Computed values

LAK run on trigonal Mg₂Pt₂TlHgSi₂ (P3m1, trigonal), 1/1 superlattice (remark: doubtful: it includes the strain energy of another functional's geometry) finished: formation energy per atom = -0.24 eV per atom
SevenNet-l3i5 (machine-learned potential) run on tetragonal Zn₄S₂TeSe (P4̄m2, tetragonal), 2/2 superlattice finished: formation energy per atom = -0.67 eV per atom
LDA run on BiSbSeTe₂, 2D sheet (remark: doubtful: it includes the strain energy of another functional's geometry) finished: formation energy per atom = -0.13 eV per atom
SevenNet-l3i5 (machine-learned potential) run on hexagonal BaP₂ (P6/mmm, hexagonal) finished: formation energy per atom = -0.69 eV per atom
LDA run on NiPtAg2Cu4 (P4/mmm), 1 + 1 superlattice (remark: doubtful: it includes the strain energy of another functional's geometry) finished: formation energy per atom = 0.07 eV per atom
MACE-MPA-0 (machine-learned potential) run on orthorhombic Ba₂CoAgAs₂ (Pmm2, orthorhombic) finished: formation energy per atom = -0.61 eV per atom
PBE+D3(BJ) run on monoclinic TaWS₂Se₂ (Pm, monoclinic) finished: formation energy per atom = -0.86 eV per atom
LDA run on CoTe₂, 2D sheet finished: formation energy per atom = -0.14 eV per atom
PBEsol run on orthorhombic ScVGaAs (Pmn2₁, orthorhombic) finished: formation energy per atom = -0.55 eV per atom
revPBE run on monoclinic Cd₃SSeTe (Cm, monoclinic) (remark: doubtful: it includes the strain energy of another functional's geometry) finished: formation energy per atom = -0.56 eV per atom
PBE+D3 run on trigonal Zn₂SSe (P3m1, trigonal) finished: formation energy per atom = -0.82 eV per atom
PBEsol run on orthorhombic Sc₂InN₃ (Immm, orthorhombic) finished: formation energy per atom = -1.30 eV per atom
rSCAN run on tetragonal NaAgSe (P4/nmm, tetragonal), 1/1 superlattice (remark: doubtful: it includes the strain energy of another functional's geometry) finished: formation energy per atom = -0.64 eV per atom
PET-OMAD-S+D3(BJ) (machine-learned potential) run on BiSbTe₃, 2D sheet finished: formation energy per atom = -0.02 eV per atom
PBEsol run on monoclinic Cd₄AsPCl₂ (Pm, monoclinic), 2/2 superlattice finished: formation energy per atom = -0.33 eV per atom
MS2 run on WMoSe4 (P-6m2) (remark: doubtful: it includes the strain energy of another functional's geometry) finished: formation energy per atom = -0.63 eV per atom
MACE-MPA-0 (machine-learned potential) run on RuNiGeSi (Pm) finished: formation energy per atom = -0.42 eV per atom
r2SCAN run on cubic CsCdCl3 (Pm-3m) finished: formation energy per atom = -1.77 eV per atom [observed: CsCdCl3 (6-layer polytype, P63/mmc): formation enthalpy -873 kJ/mol (powder, 298.1 K, solution calorimetry)]
r2SCAN run on orthorhombic TiVSiGe (Pmmn, orthorhombic), 1/1 superlattice finished: formation energy per atom = -0.36 eV per atom
MACE-MPA-0 (machine-learned potential) run on Fe2CoNiB4 (Pm), 1 + 1 superlattice finished: formation energy per atom = -0.33 eV per atom
rev-vdW-DF2 run on SnBiSbTe4, sheet finished: formation energy per atom = -0.17 eV per atom
revPBE run on Lu2PBi (R-3m) (remark: doubtful: it includes the strain energy of another functional's geometry) finished: formation energy per atom = -1.05 eV per atom
LDA run on orthorhombic Ge₂STe (Pmc2₁, orthorhombic) (remark: doubtful: it includes the strain energy of another functional's geometry) finished: formation energy per atom = -0.12 eV per atom
LAK run on Fe4PdPtNi2 (P4/mmm), 1 + 1 superlattice (remark: doubtful: it includes the strain energy of another functional's geometry) finished: formation energy per atom = -0.12 eV per atom
PBEsol run on rhombohedral LiBiSn₂O₆ (R3, rhombohedral) finished: formation energy per atom = -1.61 eV per atom
LDA run on ScBiSe2Te, sheet (remark: doubtful: it includes the strain energy of another functional's geometry) finished: formation energy per atom = -0.88 eV per atom
PET-OMat-S (machine-learned potential) run on Na2BiSbS3Te (Cm), 3 + 3 superlattice finished: formation energy per atom = -0.63 eV per atom
SevenNet-0 (machine-learned potential) run on ZrWN2 (P-3m1) finished: formation energy per atom = -0.82 eV per atom
PBEsol run on triclinic LaScTaNbO₈ (P1, triclinic), 2/2 superlattice finished: formation energy per atom = -3.19 eV per atom
LDA run on trigonal ZrSnS₂Se₂ (P3m1, trigonal) finished: formation energy per atom = -0.99 eV per atom
revPBE run on hexagonal TaInSe₂ (P6̄m2, hexagonal) finished: formation energy per atom = -0.61 eV per atom
PBE+D3(BJ) run on MoSeTe, 2D sheet finished: formation energy per atom = -0.33 eV per atom